formula & space group & case & method & remark & result & lab value \\
\hline
orthorhombic AlZnMn$_{2}$Cs$_{2}$As$_{4}$ & C222, No. 21 & - & DFT-r2SCAN & the magnetic order is undecided & total magnetic moment per atom 0.90 μB per atom & - \\
trigonal BiVO$_{4}$ (BVO) & P3$_{2}$12, No. 153 & - & DFT-r2SCAN & - & total magnetic moment per atom 0.00 μB per atom & - \\
tetragonal Be$_{2}$Cu$_{2}$Ni & I4/mmm, No. 139 & - & DFT-r2SCAN & - & K$_{0}$ 171 GPa & - \\
orthorhombic NaTaO3 & Pnma & - & DFT-HSE06 & - & theoretical VBM–CBM gap 4.21 eV & band gap = 4.0 eV (perovskite, powder, diffuse reflectance) \\
CuPdVO6 & P21212 & - & DFT-r2SCAN & - & ρ$_{calc}$ 5.87 g cm⁻³; E$_{coh}$ 4.51 eV/atom; D(E$_{F}$) 0.168 per eV per atom & - \\
Ba3PbN & Pm-3m & (211) surface & DFT-r2SCAN & - & surface energy per unit area 0.33 J m⁻² & - \\
trigonal BiGd$_{3}$O$_{6}$ & P-3m1, No. 164 & - & DFT-r2SCAN & - & site magnetic moment (max.) 6.84 Bohr magnetons; magnetization 0.00 T; energy change from FM to the most stable non-FM ordering -4 meV per magnetic atom & - \\
monoclinic Zr$_{5}$Ge$_{3}$Te & C2/c, No. 15 & partner: Cu(001), face: (1 0 0) & DFT-r2SCAN & - & W$_{adh}$ with Cu(001) (DFT, r²SCAN) 1.21 J m⁻²; r2SCAN wetting ratio with Cu(001) 0.35; γ$_{int}$ with Cu(001) (r2SCAN) 1.03 J m⁻² & - \\
L10 GaTi & P4/mmm, No. 123 & - & DFT-r2SCAN & - & rigidity modulus 81 GPa; modulus of elasticity in tension 201 GPa & - \\
triclinic PdIn$_{7}$V$_{7}$O$_{32}$S & P1, No. 1 & - & r2SCANh & - & site magnetic moment (max.) 1.32 Bohr magnetons; magnetization 0.04 T & - \\
VSbO5 & Pnna & - & DFT-r2SCAN & - & average volume per atom 17.6 Å³ per atom & - \\
K2Sc3Zr6O6N6 & Cm & (001) surface & the study of adsorption in HSE06+D4 (starting from r2SCAN's structures) & on one of two sides that nearly tie & HSE06-D4 adsorption energy of CO -0.15 eV & - \\
trigonal WHf$_{2}$Sc$_{6}$C$_{8}$ & P-31m, No. 162 & compare: mixture & DFT (LDA) & - & LDA equilibrium volume 12.46 Å³ per atom; E$_{form}$ calculated within the LDA -0.627 eV/atom & - \\
cubic FeOs$_{2}$Sb & Fm-3m, No. 225 & - & DFT-r2SCAN & - & site magnetic moment (max.) 3.39 Bohr magnetons; magnetization 0.86 T; absolute value of the spin polarization at E$_{F}$ 64 %; energy change from FM to the most stable non-FM ordering 32 meV per magnetic atom & - \\
(2 0 -1)-oriented monoclinic SnCaCs$_{2}$I$_{6}$ surface & P2$_{1}$/c, No. 14 & - & r2SCAN+rVV10 & - & surface energy per unit area 0.27 J m⁻² & - \\
(0 1 0)-oriented orthorhombic Bi$_{2}$SF$_{4}$ surface & Cmcm, No. 63 & - & band alignment in G0W0 (on r2SCAN's bands) & the crystal distorts in a learned potential & G₀W₀ ionisation potential (IP) 8.48 eV; one-shot GW electron affinity at the most stable facet 5.32 eV & - \\
cubic LaSCl (lanthanum sulfide chloride) & F-43m, No. 216 & - & DFT-HSE06 & - & theoretical VBM–CBM gap 4.43 eV & - \\
ζ-V2O5 & C2/m & - & r2SCAN+U & - & ρ$_{calc}$ 3.46 g cm⁻³; energy relative to competing phases 33 meV per atom & V2O5 (shcherbinaite, Pmmn): density = 3.36 g/cm³ (synthetic) \\
Ga2Se2S & R3m & - & r2SCAN+rVV10 & - & rigidity modulus 21 GPa; modulus of elasticity in tension 53 GPa & - \\
La2(CN2)3 & C2/m & - & DFT-HSE06 & - & ΔH$_{f}$ -0.82 eV/atom & La2(CN2)3 (phase not stated): formation enthalpy = -229 kcal/mol, or -0.903 eV/atom (298 K) \\
cubic SnFePa & F-43m, No. 216 & - & DFT-r2SCAN & - & site magnetic moment (max.) 1.74 Bohr magnetons; magnetization 0.18 T; absolute value of the spin polarization at E$_{F}$ 100 %; energy change from FM to the most stable non-FM ordering 6 meV per magnetic atom & - \\
triclinic AsTe$_{3}$ & P1, No. 1 & - & r2SCAN+rVV10 & - & total magnetic moment per atom 0.00 μB per atom & - \\
MgNi2O4 & I41/amd & - & DFT-HSE06 & - & average volume per atom 9.8 Å³ per atom & - \\
orthorhombic Zn$_{2}$MgO$_{3}$ & Cmc2$_{1}$, No. 36 & gap: HSE06, wavelength: 589, thickness: 500 & r2SCAN with independent particles and HSE06's gap, at 589 nm & - & index of refraction at λ = 589 nm (if hν is below the direct bandgap) 1.86; Δn at 589 nm (for hν < direct E$_{g}$) 0.014 & - \\